A silicon interstitial in quartz (SiO2) (space group P3221) (spin state with total moment 0 μB for defect charge +2 and 1 μB for defect charge +1, metastable form of the defect at charge +2) was studied in r2SCAN meta-GGA (remark: one vibration describes it poorly; such values missed their lab check), where its Huang–Rhys factor on the q = +2 potential energy surface, starting from the q = +1 structure equals 60, its effective vibrational energy ħΩ of the charge +2 state along the +2/+1 configuration coordinate equals 34 meV, its Huang–Rhys factor on the q = +1 potential energy surface, starting from the q = +2 structure equals 110 and its effective vibrational energy ħΩ of the charge +1 state along the +2/+1 configuration coordinate equals 20 meV.
Ruthenium incorporated on the lithium sublattice in ferroelectric NbLiO3 was studied in r2SCAN meta-GGA, where its Bader charge of the Ru atom in charge state +7 equals 2.49 e, its Bader charge of the Ru atom in charge state +6 equals 2.39 e, its Bader charge of the Ru atom in charge state +5 equals 2.27 e, its Bader charge of the Ru atom in charge state +4 equals 2.16 e, its Bader charge of the Ru atom in charge state +3 equals 1.90 e and its Bader charge of the Ru atom in charge state +2 equals 1.58 e.
fluorinated ZrO2(-111) (monoclinic, rearranged, with F) following O → 2 F substitution at 1.5 sites/nm² (1.33 nm² surface cell) was studied in rev-vdW-DF2//r²SCAN+rVV10 (remark: a rebuilt layer, which a real surface needn't reach), where its ΔE_vac vs. the unmodified surface (referenced to the potential deep in the slab) equals -0.45 eV.
gaseous ZrI2⁺ (cation of: zirconium diiodide) was studied in ωB97M-V//ωB97X-D3(BJ), where its lowest-energy spin multiplicity equals 2.
Cobalt incorporated on the gallium sublattice in monoclinic Ga2O3 (charge -1, spin 3/2, on the Ga site with 6 O at a mean 2.00 Å, about Cs symmetry, nucleus: Ga with 6 O at 1.89 to 2.12 Å, 3.02 Å from the atom with the most spin, mean of 2 alike) was studied in HSE06 hybrid DFT (remark: the isotropic part lacks core polarization), where its A_iso(⁶⁹Ga) equals -5.03 MHz and its axial hyperfine coupling constant b of ⁶⁹Ga (with A∥ = a + 2b) equals 0.58 MHz.
Within RPBE//r²SCAN+rVV10, the etch step (*Ge)(*GeH)2GeF + HF(g) → (*Ge)(*GeH)GeF2 + *GeH2 (HF breaking the Ge-Ge chain bond) on H/Ge(110) at a coverage of one H on every top-layer Ge atom (1.36 nm² surface cell) (remark: r2SCAN+rVV10 missed its lab check on barriers) is found to have an activation energy from the adsorbed state of 2.19 eV, a ΔE‡ measured from the separated reactants of 1.97 eV and a reverse activation barrier of 1.01 eV.
Within rev-vdW-DF2//r²SCAN+rVV10, the reaction O-H* + HfCl4 → O-HfCl3* + HCl on a-TiO2 with a surface OH coverage of 4.1 per nm² (1.46 nm² supercell) (remark: not checked against measurements; one patch of a glass that a learned potential made) is found to have an adsorbed-product state energy with respect to the isolated reactants of -1.36 eV, a ΔE_r for non-interacting reactants going to non-interacting products of -0.93 eV and an energy required to desorb the gaseous product of 0.43 eV.
Experimentally, Mg2Ni3P (R-3m) has a = 4.971, c = 10.961 Å (X-ray diffraction). Mg2Ni3P (space group R-3m) was studied in RPBE, where its unit cell dimension a equals 5.0384 Å and its unit-cell parameter c equals 10.9514 Å.